Calculated properties

When a sheet of InGaTe2 is calculated with HSE06@PBE, the computed minimum direct band gap is 1.996 eV. When Mg5ZnO6 (space group P-6m2, hexagonal) is calculated with PBE+rVV10L, the computed minimum direct band gap is 2.851 eV. When MgCdZnO3 (space group P3m1, trigonal) (under biaxial strain of -3% in the (0001) plane) is calculated with rSCAN, the computed minimum direct band gap is 1.678 eV. We ran DFT (LDA) on 2H-copper gallium oxide (space group P6_3/mmc, hexagonal) and found that its computed minimum direct band gap is 1.387 eV. Experimentally, CuGaO2 (Pna21) has a band gap of 1.47 eV (powder, diffuse reflectance absorption edge).